1. Li2Zn4PtNi (R-3m): PET-OMat-S (machine-learned potential) shear modulus (Hill average) 32.26 GPa, Young's modulus (Hill average) 86.98 GPa, elastic constant C11 166.6 GPa, elastic constant C12 67.75 GPa, elastic constant C13 49.74 GPa, elastic constant C33 191.6 GPa
2. Sc3GaN4 (I4/mmm): PET-MAD-S 1.6 (machine-learned potential) shear modulus (Hill average) 146.0 GPa, Young's modulus (Hill average) 352.5 GPa, elastic constant C11 366.0 GPa, elastic constant C12 96.73 GPa, elastic constant C13 126.1 GPa, elastic constant C33 375.8 GPa
3. cubic GeSe: GGA-PBEsol shear modulus (Hill average) 49.66 GPa, Young's modulus (Hill average) 119.3 GPa, elastic constant C11 188.0 GPa, elastic constant C12 5.77 GPa, elastic constant C44 32.28 GPa, Poisson's ratio (Hill average) 0.201
4. InAlAsSb (P3m1): GGA-PBE (remark: doubtful) shear modulus (Hill average) 24.25 GPa, Young's modulus (Hill average) 62.38 GPa, elastic constant C11 83.02 GPa, elastic constant C12 37.75 GPa, elastic constant C13 23.64 GPa, elastic constant C33 102.1 GPa
5. BaSO₄ (Cmcm, #63): GGA-PBEsol shear modulus (Hill average) 17.13 GPa, Young's modulus (Hill average) 46.01 GPa, Poisson's ratio (Hill average) 0.343, longitudinal speed of sound in a polycrystal 4.293 km/s, transverse speed of sound in a polycrystal 2.100 km/s; vs measured: BaSO4 (Pnma): transverse speed of sound 2.258 km/s (295 K, Voigt-Reuss-Hill average of measured elastic constants); BaSO4 (barite, Pnma): shear modulus 23.8 GPa, Young's modulus 57.8 GPa (polycrystal, natural massive barite), Poisson's ratio 0.32, longitudinal speed of sound 4.49 km/s (isotropic polycrystalline average)
6. VIrSi2 (Pmc21): MACE-MPA-0 (machine-learned potential) shear modulus (Hill average) 36.93 GPa, Young's modulus (Hill average) 103.5 GPa, Poisson's ratio (Hill average) 0.401, longitudinal speed of sound in a polycrystal 4.865 km/s, transverse speed of sound in a polycrystal 1.980 km/s, elastic Debye temperature 282.4 K
7. omeiite (OsAs₂) (Pnnm, #58): PET-MAD-S 1.6 (machine-learned potential) shear modulus (Hill average) 134.1 GPa, Young's modulus (Hill average) 315.3 GPa
8. ZnHg₂MgTe₄ (Pmm2, #25): GGA-PBEsol shear modulus (Hill average) 15.03 GPa, Young's modulus (Hill average) 40.31 GPa, Poisson's ratio (Hill average) 0.341, longitudinal speed of sound in a polycrystal 3.124 km/s, transverse speed of sound in a polycrystal 1.534 km/s
9. PdCoRuSi₆ (Imm2, #44): PET-OMat-S (machine-learned potential) shear modulus (Hill average) 56.02 GPa, Young's modulus (Hill average) 148.8 GPa, Poisson's ratio (Hill average) 0.328, longitudinal speed of sound in a polycrystal 6.283 km/s, transverse speed of sound in a polycrystal 3.181 km/s, elastic Debye temperature 435.4 K
10. Ba2TiFeO6 (P4/mmm): PET-OMat-S (machine-learned potential) shear modulus (Hill average) 86.69 GPa, Young's modulus (Hill average) 212.4 GPa, elastic constant C11 234.9 GPa, elastic constant C12 83.79 GPa, elastic constant C13 82.71 GPa, elastic constant C33 196.1 GPa
11. Al₅P₄As (I4̄m2, #119): PET-OMAD-S (machine-learned potential) shear modulus (Hill average) 41.18 GPa, Young's modulus (Hill average) 105.4 GPa, elastic constant C11 143.0 GPa, elastic constant C12 35.03 GPa, elastic constant C13 61.16 GPa, elastic constant C33 116.1 GPa
12. AlScAs₂ (R3m, #160): PET-OMat-S (machine-learned potential) shear modulus (Hill average) 15.14 GPa, Young's modulus (Hill average) 41.75 GPa, elastic constant C11 83.58 GPa, elastic constant C12 37.94 GPa, elastic constant C13 42.19 GPa, elastic constant C33 110.3 GPa
13. Cu: WC (remark: doubtful) shear modulus (Hill average) 60.06 GPa, Young's modulus (Hill average) 161.8 GPa, elastic constant C11 217.7 GPa, elastic constant C12 155.7 GPa, elastic constant C44 93.39 GPa, Poisson's ratio (Hill average) 0.347; vs measured: shear modulus 48 GPa (fcc), Young's modulus 124 GPa (bulk), C11 168 GPa (fcc, single crystal), C12 121 GPa (single crystal, 300 K), C44 75.4 GPa (cubic, single crystal, 298 K), Poisson's ratio 0.355 (polycrystal, 300 K)
14. SrSe₂ (I4/mcm, #140), on the lattice of SrS2: GGA-PBEsol shear modulus (Hill average) 36.46 GPa, Young's modulus (Hill average) 95.90 GPa, elastic constant C11 125.7 GPa, elastic constant C12 87.19 GPa, elastic constant C13 61.21 GPa
15. SnNiTi₂ (Ama2, #40): PET-OMat-S (machine-learned potential) shear modulus (Hill average) 24.11 GPa, Young's modulus (Hill average) 67.61 GPa
16. Sn₂Hg₃Ag₃ (Pmm2, #25): PET-OMAD-S (machine-learned potential) shear modulus (Hill average) 5.45 GPa, Young's modulus (Hill average) 15.85 GPa
17. Pb₃SnGe₄ (P3m1, #156): PET-MAD-S 1.6 (machine-learned potential) shear modulus (Hill average) 21.52 GPa, Young's modulus (Hill average) 56.00 GPa, elastic constant C11 80.18 GPa, elastic constant C12 34.88 GPa, elastic constant C13 26.20 GPa, elastic constant C33 87.20 GPa
18. HfGe (Fm-3m): SevenNet-0 (machine-learned potential) shear modulus (Hill average) 32.85 GPa, Young's modulus (Hill average) 89.33 GPa, elastic constant C11 232.2 GPa, elastic constant C12 42.93 GPa, elastic constant C44 13.10 GPa, Poisson's ratio (Hill average) 0.360
19. WSe₂ (P6₃/mmc, #194), on the lattice of WS2: PET-MAD-S 1.6+D3(BJ) (machine-learned potential) shear modulus (Hill average) 47.29 GPa, Young's modulus (Hill average) 122.8 GPa, elastic constant C11 244.3 GPa, elastic constant C12 59.40 GPa, elastic constant C13 48.27 GPa, elastic constant C33 145.7 GPa; vs measured: WSe2 (2H, P63/mmc): C33 52.1 GPa (few layers, 300 K, Raman spectroscopy with linear chain analysis); WSe2 (P63/mmc): Young's modulus 258.6 GPa (monolayer)
20. GaSb (P6₃mc, #186), on the lattice of InSb: r²SCAN+D3(BJ) shear modulus (Hill average) 25.70 GPa, Young's modulus (Hill average) 52.55 GPa, elastic constant C11 55.62 GPa, elastic constant C12 3.19 GPa, elastic constant C13 -2.43 GPa, elastic constant C33 57.18 GPa; vs measured: unstrained GaSb (F-43m): shear modulus 34.2 GPa (isotropic average of measured elastic constants); unstrained GaSb (zincblende, F-43m): Young's modulus 88 GPa (isotropic polycrystal average)
21. Mg₆SSe₅ (Cm, #8): PET-OMAD-S (machine-learned potential) shear modulus (Hill average) 12.20 GPa, Young's modulus (Hill average) 33.73 GPa, Poisson's ratio (Hill average) 0.382, longitudinal speed of sound in a polycrystal 4.538 km/s, transverse speed of sound in a polycrystal 1.982 km/s, elastic Debye temperature 226.3 K
22. MnZrC (I4̄m2, #119): PET-OMat-S (machine-learned potential) shear modulus (Hill average) 68.11 GPa, Young's modulus (Hill average) 174.7 GPa, elastic constant C11 308.9 GPa, elastic constant C12 81.43 GPa, elastic constant C13 66.05 GPa, elastic constant C33 193.2 GPa
23. Sn₂Ni₅Ag (Pm, #6): MACE-MPA-0 (machine-learned potential) shear modulus (Hill average) 45.21 GPa, Young's modulus (Hill average) 122.7 GPa, Poisson's ratio (Hill average) 0.357, longitudinal speed of sound in a polycrystal 4.613 km/s, transverse speed of sound in a polycrystal 2.175 km/s, elastic Debye temperature 303.3 K
24. Sr₂RbAsI₂ (P6̄m2, #187): PET-OMAD-S (machine-learned potential) shear modulus (Hill average) 12.01 GPa, Young's modulus (Hill average) 30.31 GPa, elastic constant C11 34.58 GPa, elastic constant C12 18.53 GPa, elastic constant C13 10.52 GPa, elastic constant C33 42.75 GPa